Computed values

Task: estimate the r²SCAN+rVV10 result for TaMn3S8 [R-3m].
Answer: mean atomic volume 19.2 Å³ per atom

Task: estimate the SevenNet-l3i5+D3(BJ) (machine-learned potential) result for LiAg3TiSe4 [P-43m].
Answer: mean atomic volume 24.4 Å³ per atom

Q: What does r²SCAN+D3(BJ) give for ordered Al0.5Ga0.5OCl [Pmm2]?
A: The electron effective mass is 0.44 m₀.

Task: estimate the PET-OMat-S (machine-learned potential) result for Mg4PtPdGe2 [P-6m2].
Answer: GH 43.65 GPa, VRH Young's modulus 111.2 GPa, elastic stiffness constant C11 165.7 GPa, elastic stiffness constant C12 85.02 GPa, elastic stiffness constant C13 32.39 GPa and elastic stiffness constant C33 128.8 GPa

Q: What does r2SCAN meta-GGA give for ordered ZrTaSi0.5Ge0.5 [Imma] ((001) in-plane biaxial strain of +2%) (remark: without LO-TO splitting)?
A: The highest Γ-point phonon frequency is 340 cm^-1.

Measurements on unstrained HfSiO4 (I41/amd) find a thermal conductivity of 13.3 W/(m K) (polycrystal, 97.6% dense, 303 K, laser flash and hot disk).
Q: What does GGA-PBEsol give for HfSiO4 [I4_1/amd] (-3% [110] uniaxial strain)?
A: The lowest optical-branch frequency at the BZ center (negative for an imaginary mode) is 126.8 cm^-1, the average lattice thermal conductivity at 300 K is 19.48 W/(m K), the in-plane (⊥ c) lattice thermal conductivity at 300 K is 19.23 W/(m K), the lattice thermal conductivity κL along c at 300 K is 19.96 W/(m K) and the κl,avg (300 K, no isotope scattering) is 19.59 W/(m K).

Q: What does SCAN give for InGaO3 [Cmc21] (remark: doubtful: it includes the strain energy of another functional's geometry)?
A: The formation energy from the elements is -1.90 eV/atom.

Q: What does r2SCAN meta-GGA give for ordered Si0.5Ge0.1Sn0.4 [R3m] (at 4 GPa)?
A: The a-axis length is 4.117 Å, the c lattice constant is 50.35 Å, the mass per unit volume is 4.637 g/cm3, the average distance from each atom to its closest neighbor is 2.413 Å, the shortest Sn–neighbor distance in the first coordination shell is 2.536 Å and the first-shell Sn bond distance (max.) is 2.774 Å.

Task: estimate the GGA-PBEsol result for HfZr2Cu [P4/mmm] ((001) in-plane biaxial strain of +0.8%).
Answer: mean atomic volume 19.4 Å³ per atom

Q: What does r²SCAN+SOC give for Zr3Ti6CN2 [C2/m]?
A: The mean atomic volume is 15.4 Å³ per atom.

Task: estimate the HSEsol result for Na3TaSe3S [Cm].
Answer: calculated bandgap energy 3.12 eV

Task: estimate the r²SCAN+D3(BJ) result for Hg3Ga3S3Te2Se [P31m].
Answer: lowest optical-branch frequency at the BZ center (negative for an imaginary mode) -63.93 cm^-1

Task: estimate the r2SCAN meta-GGA result for ordered LuW0.5Mo0.5 [P4mm].
Answer: phonon resistivity ρph perpendicular to c at T = 300 K 20.06 micro-ohm cm, phonon contribution to the c-axis resistivity at 300 K 34.53 micro-ohm cm, e-ph coupling constant 0.409 and electronic mean free path ℓ at 300 K 5.862 nm

Task: estimate the MACE-MPA-0 (machine-learned potential) result for Pt5Au [P4/mmm].
Answer: lowest optical-branch frequency at the BZ center (negative for an imaginary mode) 43.01 cm^-1

Q: What does r2SCAN meta-GGA give for ordered In0.25Ga0.5Al0.25As0.5P0.5 [P2]?
A: The εs is 12.1.

Q: What does HSE06 hybrid DFT give for ordered Ta0.5Nb0.5CoSi [P-4m2]?
A: The calculated bandgap energy is 1.71 eV.